DFT results

According to PBE, MnVO4 (space group P2_1/c, No. 14) (+2.4% (010) biaxial strain, out-of-plane dimension fixed) has a net spin moment of 0.67 μB per atom. At the PBEsol level, TiVO4 (space group Cmmm) (+2.4% biaxial strain in the (100) plane) shows a net spin moment of 0.17 μB per atom. At the PBEsol level, CdMn2ZnTe4 (space group Cm) (+2% biaxial strain in the (001) plane, other dimensions held) shows a net spin moment of 1.25 μB per atom. According to PBE+U, Cs6NiO4 (space group P63mc) has a net spin moment of 0.18 μB per atom. At the TPSS level, Fe3Si (space group Fm-3m) shows a net spin moment of 1.23 μB per atom. Measurements on it find a saturation moment per atom of 1.15 μB (D0_3, polycrystal, 300 K, MPMS magnetometry). According to PBEsol, PrZnPO (space group R-3m) has a net spin moment of 0.50 μB per atom. According to BLYP, W3Mo3Co7 (space group R3m, No. 160) has a net spin moment of 0.09 μB per atom. According to PBEsol, HfV3N4 (space group P4/mmm, No. 123) (constrained to the HfTi3N4 lattice) has a net spin moment of 0.14 μB per atom. At the LDA level, InVTe4 (space group P2/m, No. 10) shows a net spin moment of 0.00 μB per atom. According to PBE, NiFe (space group Cm, No. 8) (-1% (001) biaxial strain) has a net spin moment of 1.63 μB per atom. Measurements on unstrained Fe0.5Ni0.5 (alloy, Fm-3m) find a saturation moment per atom of 1.69 μB (experimental value quoted from Swartzendruber et al.). According to r2SCAN, MgFeO2 (space group P4/mmm, No. 123) has a net spin moment of 0.81 μB per atom. At the r2SCAN level, EuSrO2 (space group P4/mmm, No. 123) shows a net spin moment of 1.75 μB per atom. According to PBEsol, PtNi3 (space group C2/m) has a net spin moment of 0.59 μB per atom. Experiment gives Ni0.75Pt0.25 (alloy) a saturation moment per atom of 0.44 μB. According to TPSS, CrTaN2 (space group P4/mmm, No. 123) (spins antiparallel between neighbouring (100) planes) has a net spin moment of 0.00 μB per atom. At the PBEsol level, FePtMn2 (space group F-43m) shows a net spin moment of 1.88 μB per atom. According to PBEsol, alpha-BiFeO3 (-1.2% (0001) biaxial strain) has a net spin moment of 0.00 μB per atom. Experiment gives BiFeO3 (perovskite) a saturation moment per atom of 0.01 μB (in a saturating field, 5 K, weak ferromagnetism of canted antiferromagnet, epitaxial film, SQUID magnetometry).